Simulation summary

HSE06 run on BaAu2SnSe4 (P-421c) finished: theoretical direct band gap = 2.57 eV, theoretical E_gap with SO coupling = 2.37 eV
HSE06 run on B-Ta2O5 finished: theoretical direct band gap = 4.92 eV, theoretical E_gap with SO coupling = 4.70 eV, mass density = 8.73 g/cm3, E_hull (compound itself excluded from the hull) = 9 meV per atom; vs experiment: Ta2O5 (Amm2): band gap = 4.0 eV (powder, diffuse reflectance); Ta2O5 (phase not stated): band gap = 4.2 eV (300 K); Ta2O5 (rhombic): density = 8.2 g/cm³
HSE06 run on SiC (Pnnm) finished: theoretical direct band gap = 3.75 eV, mass density = 3.20 g/cm3, E_hull (compound itself excluded from the hull) = 41 meV per atom; vs experiment: SiC (3C, F-43m): smallest direct gap = 6.0 eV (298 K); SiC (α, P63mc): density = 3.2 g/cm³ (ceramic, sintered)
r²SCANh run on Ca5Pd7O12 (Pmma) finished: theoretical direct band gap = 0.78 eV, theoretical E_gap with SO coupling = 0.71 eV, mass density = 6.63 g/cm3, E_hull (compound itself excluded from the hull) = 47 meV per atom